Calculated properties

| Formula | Space group | System | Method | Result | experiment |
|---|---|---|---|---|---|
| Sc9NiPd2 | No. 71 | - | HSE12s | density of states within about 0.4 eV of the Fermi energy 0.800 states/eV per atom; enthalpy of mixing ΔH_mix from the Immm end members Sc3Ni and Sc3Pd 5.252 meV atom⁻¹ | - |
| Ga6N2P3As | No. 156 | - | r²SCAN+rVV10+SOC | density of states within about 0.4 eV of the Fermi energy 0.047 states/eV per atom | - |
| ZrRh3 | No. 166 | - | r2SCAN | density of states within about 0.4 eV of the Fermi energy 0.834 states/eV per atom; frequency of the highest optical mode at Γ in the computed cell 224.6 cm^-1 | - |
| Al2B5N6P | No. 160 | biaxially strained by +1.5% in the (0001) plane | LDA | density of states within about 0.4 eV of the Fermi energy 0.027 states/eV per atom | - |
| PdCd2 | No. 140 | - | WC | density of states within about 0.4 eV of the Fermi energy 0.302 states/eV per atom | - |
| ordered Hf0.5Ti0.5Se2 | No. 31 | in the HfTiS4 lattice | PBEsol | density of states within about 0.4 eV of the Fermi energy 0.366 states/eV per atom | - |
| YHf2Ir2 | Fmmm | - | r²SCAN+SOC | density of states within about 0.4 eV of the Fermi energy 0.733 states/eV per atom | - |
| Sr2Ru4Ge2AsP | Amm2 | - | SCAN+rVV10 | density of states within about 0.4 eV of the Fermi energy 0.427 states/eV per atom | - |
| Co2NiAl | No. 123 | - | optB88-vdW | density of states within about 0.4 eV of the Fermi energy 1.134 states/eV per atom; spin polarization near the Fermi level -61.22 %; largest on-site spin moment 1.327 Bohr magnetons | - |
| Ta2Al3Sn | No. 69 | - | HSE06 | density of states within about 0.4 eV of the Fermi energy 0.256 states/eV per atom; frequency of the highest optical mode at Γ in the computed cell 368.3 cm^-1 | - |
| Ba4Pd4Te3Se | No. 44 | - | BEEF-vdW | density of states within about 0.4 eV of the Fermi energy 0.107 states/eV per atom | - |
| YRuO3 | Pnma | +2.4% biaxial strain in the (010) plane | PBEsol | density of states within about 0.4 eV of the Fermi energy 0.591 states/eV per atom; spin polarization near the Fermi level -28.01 %; largest on-site spin moment 0.528 Bohr magnetons; elastic strain energy 14.84 meV atom⁻¹; mean in-plane stress σ_∥ (positive = tensile) 8.608 GPa | unstrained YRuO3 (Pnma): ordered moment 0.33 μB (for Ru, 1.7 K, neutron powder diffraction) |